Calculations on Zn substituting for Mg in diopside (CaMgSi2O6) [C2/c] (1 in 4) with GGA-PBEsol yield a lattice parameter along the a axis of 9.793 Å, a lattice parameter b of 8.906 Å, a lattice parameter c of 5.265 Å, a mean distance between the dopant and its 6 nearest neighbours of 2.100 Å and a relative change in volume per atom of 0.247 %.

Calculations on AlAs₂BiGa₂InSb [Pm] with GGA-PBEsol yield a lattice parameter along the a axis of 7.406 Å, a lattice parameter b of 4.275 Å and a lattice parameter c of 7.416 Å.

Calculations on CHfN₃Ti₃ [R3m] with PET-OMat-S (machine-learned potential) yield an enthalpy of formation of -1.56 eV/atom.

Calculations on a (110) film of AlSb (about 8 Å thick) with GGA-PBEsol yield a lattice parameter along the a axis of 4.206 Å, a lattice parameter b of 5.220 Å, an average nearest-neighbour interatomic distance of 2.740 Å and a vertical distance between the top and bottom atoms of 7.179 Å.

With EAM (force field), we obtain for the (112̄0) surface of FeNi [R3̄m] (7.6 Å film) a surface energy of 1.85 J/m^2.

Calculations on L10 CoPt [P4/mmm] with GGA-PBEsol yield a volume per atom of 13.0 Å^3/atom. Measurements on it find a volume of 13.34 Å³/atom (diffraction).

With MACE-MPA-0 (machine-learned potential), we obtain for the (112̄0) surface of AlO₄ScZn [R3m] (8.0 Å film) a surface energy of 1.12 J/m^2.

With PBE0@PBE, we obtain for a neutral silicon-on-carbon antisite defect in CSi [R3m] (under +2% of biaxial strain in the (111) plane, 54-atom cell) a calculated maximum bandgap in the neighbourhood of the Fermi energy of 2.307 eV and a calculated energy gap between occupied and unoccupied states of 2.307 eV. In the lab, undoped CSi (8H, P63mc) shows a band gap of 2.86 eV (indirect, exciton gap).

Calculations on a sheet of WSSe [Cm] (3 layers) with DFT-LDA yield an orientationally averaged effective hole mass (harmonic average) of 0.793 m_0.

With r2SCAN+rVV10, we obtain for potassium substituting for barium in Ba₂CaO₆W [I4/m] (1 in 6) a cell spin magnetic moment of 0.998 Bohr magnetons and a maximum site-projected spin moment of 0.108 Bohr magnetons.

Calculations on indium substituting for magnesium (site 2 of 2) in Cd₃Mg₂Te₅ [Cm] (1 in 6) with r²SCAN yield a calculated maximum bandgap in the neighbourhood of the Fermi energy of 1.325 eV and a calculated energy gap between occupied and unoccupied states of 0.000 eV. When Cd0.6Mg0.4Te (alloy, F-43m) is measured, the band gap is 2.35 eV (film, 5 K).

With GGA-PBE, we obtain for the (010) surface of Ag₂Al₅Cu₂Ni [Cm] (4.1 Å film) a work function φ of 4.39 eV.

Calculations on Al₃As₂Ga₃N₄ [P1] with GGA-PBE yield a lattice parameter along the a axis of 3.438 Å, a lattice parameter b of 5.680 Å and a lattice parameter c of 9.123 Å.

Calculations on the (11-20) surface of Pb2SSe [R-3m] (6.5 Å film) with GGA-PBE yield an average nearest-neighbour interatomic distance of 2.940 Å, a film thickness t from the outermost nuclear positions of 4.313 Å and a closest atom–atom distance of 2.894 Å.

Calculations on a (110)-oriented film of Ca₂F₆Sr (about 10 Å thick ({111} on the underlying cubic axes), with Br for the outermost F) with GGA-PBE yield an EA of 3.26 eV.

Calculations on the (100) surface of Co2HfSi2 [I4/mmm] (3.7 Å film) with r²SCAN yield a calculated E_gap of 0.00 eV.

Calculations on the neutral oxygen vacancy (site 1 of 2) in AlGaIn₂O₆ [R3] (40-atom cell) with GGA-PBE yield an average outward breathing displacement of the defect's nearest neighbours of -0.028 Å and a max. displacement of host atoms of 0.409 Å.

With GGA-PBE, we obtain for vanadium substituting for molybdenum in MoN₂ [P6₃/mmc] (1 in 8) (remark: doubtful: it includes the strain energy of another functional's geometry) a substitution energy E_sub of -0.31 eV.

With GGA-PBE, we obtain for the (010) surface of orthorhombic MgSiN2 [Pna21] (6.5 Å film) an EA of 2.78 eV.

With PET-OMat-S (machine-learned potential), we obtain for indium substituting for silicon in CoNiSi₄ [P4/mmm] (under -1% of biaxial strain in the (001) plane, 1 in 16) a substitution energy E_sub of 1.70 eV.

Calculations on iodine substituting for selenium (site 2 of 2) in ε-InSe (1 in 16) with PET-OMat-S+D3(BJ) (machine-learned potential) yield a substitution energy E_sub of 0.41 eV.

With GGA-PBEsol, we obtain for the (10-10) surface of BaSr2O3 [P-3m1] (12.8 Å film) an average nearest-neighbour interatomic distance of 2.436 Å, a film thickness t from the outermost nuclear positions of 11.06 Å and a closest atom–atom distance of 2.287 Å.

Calculations on a (110)-oriented film of Ni₃Pd (about 8 Å thick ({111} on the underlying cubic axes), with Au for the outermost Pd) with GGA-PBEsol yield a net magnetic moment μ of 0.54 μB per atom.

Calculations on the (110) surface of SeZn (6.0 Å film) with GGA-PBEsol yield a surface energy of 0.45 J/m^2. As measured, it has a surface energy of 0.6 J/m² ((110) face, fracture energy, fracture experiments).

Calculations on the neutral arsenic vacancy (site 1 of 3) in Al₄As₃Bi [P3m1] (32-atom cell) with GGA-PBEsol (remark: doubtful: the moment doesn't fit the electron count, so bands are partly filled on this k-mesh) yield a cell spin magnetic moment of 0.506 Bohr magnetons and a maximum site-projected spin moment of 0.056 Bohr magnetons.

With PBE+D3, we obtain for tellurium substituting for iodine (site 1 of 2) in 4H-CdI₂ [P6₃mc] (1 in 16) (remark: doubtful: it includes the strain energy of another functional's geometry) a substitution energy E_sub of 2.06 eV.

With GGA-PBE, we obtain for Pb₃Se₄Sn [Pm3̄m] an alloy formation enthalpy from the Fm3̄m parent compounds PbSe and SnSe of 4.861 meV atom⁻¹.

With r²SCAN, we obtain for BaClF₂ISr [Pm] a calculated E_gap of 4.90 eV.

Calculations on a two-dimensional crystal of Bi₂OS₂ with GGA-PBE yield an EA of 4.17 eV.

Calculations on the (112̄0) surface of Al₃IrPt [P3m1] (6.3 Å film) with WC (remark: doubtful: it includes the strain energy of another functional's geometry) yield a surface energy of 1.73 J/m^2.

With DFT-LDA, we obtain for BiSSbTe₂ [C2/m] (remark: doubtful: it includes the strain energy of another functional's geometry) an enthalpy of formation of -0.14 eV/atom.

Calculations on Al₆As₅P [Cm] with PBEsol+D3 (remark: doubtful) yield a CBM effective mass of 0.31 m_0.